Task: estimate the BEEF-vdW result for a Pb dopant on an Al site (Pb_{Al}) (site 2 of 2) in tetragonal LiAgAl₂Se₄ in No. 82 (1/8 substitution) (remark: doubtful: a missing or small moment may come from starting with too little spin, or none).
Answer: calculated max. energy gap near EF 1.301 eV and calculated energy separation between the highest filled and lowest empty states 0.000 eV

Task: estimate the hybrid DFT (HSE06) result for rhombohedral CsK₂Cu₃Sb₂ in No. 166.
Answer: calculated max. energy gap near EF 1.746 eV and calculated energy separation between the highest filled and lowest empty states 1.746 eV

Task: estimate the hybrid DFT (HSE06) result for Te substituting for Sb (next to 3 Ga and 1 In) in InGa7P6Sb2 in Pm (1 in 4).
Answer: calculated max. energy gap near EF 1.002 eV and calculated energy separation between the highest filled and lowest empty states 0.000 eV

Q: What does HSE06+D3(BJ) give for a neutral Se self-interstitial (Seᵢ) in monoclinic Hf₂SnS₄Se₂ in No. 8 (27-atom simulation cell)?
A: The calculated max. energy gap near EF is 1.249 eV and the calculated energy separation between the highest filled and lowest empty states is 1.249 eV.

Task: estimate the DFT (LDA) result for ScInTe3 in Cc.
Answer: calculated max. energy gap near EF 0.345 eV and calculated energy separation between the highest filled and lowest empty states 0.345 eV

Task: estimate the RS-DDH result for a W dopant on an Al site (W_{Al}) in delafossite CuAlO₂ in No. 166 (1/13 substitution).
Answer: calculated max. energy gap near EF 2.281 eV, calculated energy separation between the highest filled and lowest empty states 2.281 eV, total spin moment per cell 3 Bohr magnetons and maximum site-projected spin moment 1.634 Bohr magnetons

In experiments on Ba2BiTaO6 (R-3), the band gap is 3.2 eV (film, 40 nm, optical absorption).
Q: What does mTASK give for a La dopant on a Ta site (La_{Ta}) in rhombohedral Ba₂BiTaO₆ (1/4 substitution)?
A: The calculated max. energy gap near EF is 2.418 eV and the calculated energy separation between the highest filled and lowest empty states is 0.000 eV.

Q: What does hybrid DFT (HSE06) give for hexagonal Fr₂RbSb in No. 194?
A: The calculated max. energy gap near EF is 0.301 eV and the calculated energy separation between the highest filled and lowest empty states is 0.301 eV.

Q: What does LDA+SOC give for cubic Ba₂MgUO₆ in No. 225?
A: The calculated max. energy gap near EF is 1.803 eV and the calculated energy separation between the highest filled and lowest empty states is 1.803 eV.

Q: What does hybrid DFT (HSE06) give for an Au dopant on a Pd site (Au_{Pd}) in a sheet of PdGeS₃ (1/4 substitution) (remark: doubtful)?
A: The calculated max. energy gap near EF is 0.738 eV, the total spin moment per cell is 0.000 Bohr magnetons and the maximum site-projected spin moment is 0.000 Bohr magnetons.

Q: What does hybrid DFT (HSE06) give for an As dopant on a Si site (As_{Si}) (site 7 of 10) in orthorhombic SnGeSi₁₀ in No. 25 (1/20 substitution)?
A: The calculated max. energy gap near EF is 0.353 eV and the calculated energy separation between the highest filled and lowest empty states is 0.000 eV.

In the lab, WSe2 (P63/mmc) shows a band gap of 1.2 eV (2H, bulk, indirect).
Task: estimate the rev-vdW-DF2 result for 2H-WSe₂.
Answer: calculated max. energy gap near EF 0.940 eV and calculated energy separation between the highest filled and lowest empty states 0.940 eV

As measured, LiBa2GaS4 (P21/m) has a band gap of 3.54 eV (diffuse reflectance).
Task: estimate the hybrid DFT (HSE06) result for monoclinic LiBa₂GaS₄ in No. 11.
Answer: calculated max. energy gap near EF 3.106 eV and calculated energy separation between the highest filled and lowest empty states 3.106 eV

Q: What does hybrid DFT (HSE06) give for a F dopant on an O site (F_{O}) (site 3 of 6) in monoclinic BaV₃O₈ in No. 11 (1/32 substitution) (remark: doubtful)?
A: The calculated max. energy gap near EF is 2.449 eV.

Task: estimate the DFT-PBEsol result for orthorhombic CaV₂O₅ in No. 59.
Answer: calculated max. energy gap near EF 2.465 eV and calculated energy separation between the highest filled and lowest empty states 0.434 eV

Task: estimate the r2SCAN+D3(BJ) result for a Cd dopant on a vanadium site (Cd_{V}) in monoclinic TiVCl₆ in No. 12 (1/4 substitution).
Answer: calculated max. energy gap near EF 0.536 eV and calculated energy separation between the highest filled and lowest empty states 0.536 eV

Task: estimate the GW (G0W0 from r2SCAN) result for a neutral Si antisite on the Te site (Si_{Te}) in tetragonal Mg₂SiTe₄ in No. 121 (56-atom simulation cell).
Answer: calculated max. energy gap near EF 2.441 eV and calculated energy separation between the highest filled and lowest empty states 2.441 eV

In the lab, Bi4Ge3O12 (I-43d) shows a band gap of 4.1 eV (eulytite, 298 K, approximate value).
Task: estimate the HSE12s result for BGO (Bi₄Ge₃O₁₂).
Answer: calculated max. energy gap near EF 5.235 eV and calculated energy separation between the highest filled and lowest empty states 5.235 eV

Q: What does r2SCAN+D3(BJ)-ATM give for orthorhombic SrPdPt₂O₆ in No. 65?
A: The calculated max. energy gap near EF is 0.326 eV and the calculated energy separation between the highest filled and lowest empty states is 0.326 eV.

Q: What does hybrid DFT (HSE06) give for a Co dopant on a Ni site (Co_{Ni}) (site 1 of 2) in monoclinic Mg₂Ni₃O₈ in No. 12 (1/6 substitution)?
A: The calculated max. energy gap near EF is 2.472 eV, the calculated energy separation between the highest filled and lowest empty states is 2.472 eV, the total spin moment per cell is 1 Bohr magnetons and the maximum site-projected spin moment is 0.977 Bohr magnetons.

Q: What does r2SCAN+rVV10 give for a neutral S interstitial in La2GeS5 in Pbam (32-atom cell)?
A: The calculated max. energy gap near EF is 0.236 eV and the calculated energy separation between the highest filled and lowest empty states is 0.236 eV.

In experiments on Mg2PN3 (Cmc21), the band gap is 5.0 eV (powder, diffuse reflectance).
Q: What does HISS give for Mg2PN3 in Cmc21?
A: The calculated max. energy gap near EF is 5.983 eV and the calculated energy separation between the highest filled and lowest empty states is 5.983 eV.

Q: What does DFT (r2SCAN) give for Cs6Fe2O5 in Cm?
A: The calculated max. energy gap near EF is 1.915 eV and the calculated energy separation between the highest filled and lowest empty states is 1.915 eV.

Q: What does hybrid DFT (HSE06) give for cubic LiTl₂FeF₆ in No. 225?
A: The calculated max. energy gap near EF is 3.739 eV, the calculated energy separation between the highest filled and lowest empty states is 3.739 eV and the maximum site-projected spin moment is 4.270 Bohr magnetons.

Q: What does DFT-PBEsol give for a Ga dopant on a Ge site (Ga_{Ge}) (site 2 of 2) in monoclinic SiGe₂N₄ in No. 11 (1/8 substitution) (remark: doubtful: the cell isn't fully relaxed)?
A: The calculated max. energy gap near EF is 2.805 eV and the calculated energy separation between the highest filled and lowest empty states is 0.000 eV.

Experiment gives HfS3 (P21/m) an optical gap of 2.8 eV (ZrSe3 type, optical absorption).
Task: estimate the evGW0@r2SCAN result for monoclinic HfS₃ in No. 11.
Answer: calculated max. energy gap near EF 2.352 eV and calculated energy separation between the highest filled and lowest empty states 2.352 eV

Task: estimate the hybrid DFT (HSE06) result for a neutral vacant Se site (Va_{Se}) (site 6 of 6) in rhombohedral Cd₅Zn₃Se₆Te₂ in No. 160 (48-atom simulation cell).
Answer: calculated max. energy gap near EF 0.580 eV and calculated energy separation between the highest filled and lowest empty states 0.580 eV

Task: estimate the hybrid DFT (HSE06) result for an Al dopant on a Pb site (Al_{Pb}) in orthorhombic perovskite CsPbCl₃ (25% Al substitution) (remark: doubtful: the k-mesh, or the interpolation on it, may be too coarse).
Answer: calculated max. energy gap near EF 2.548 eV, total spin moment per cell 0.000 Bohr magnetons and maximum site-projected spin moment 0.000 Bohr magnetons

Task: estimate the DFT-PBEsol result for As substituting for C in AgBC4N4 in P-43m (1 in 16).
Answer: calculated max. energy gap near EF 1.503 eV and calculated energy separation between the highest filled and lowest empty states 0.255 eV

Q: What does DFT (r2SCAN) give for Lu substituting for Sc in Rb2YScSe4 in P2/m (1 in 4)?
A: The calculated max. energy gap near EF is 2.045 eV and the calculated energy separation between the highest filled and lowest empty states is 2.045 eV.

Q: What does BLYP give for rhombohedral Ag₃NO₃Se in No. 161?
A: The calculated max. energy gap near EF is 0.722 eV and the calculated energy separation between the highest filled and lowest empty states is 0.722 eV.

Q: What does DFT-PBEsol give for a Br dopant on a S site (Br_{S}) (next to 1 Cr, 2 Ga and 1 Mg) in orthorhombic MgCrGaS₄ in No. 74 (1/16 substitution)?
A: The calculated max. energy gap near EF is 0.264 eV and the calculated energy separation between the highest filled and lowest empty states is 0.000 eV.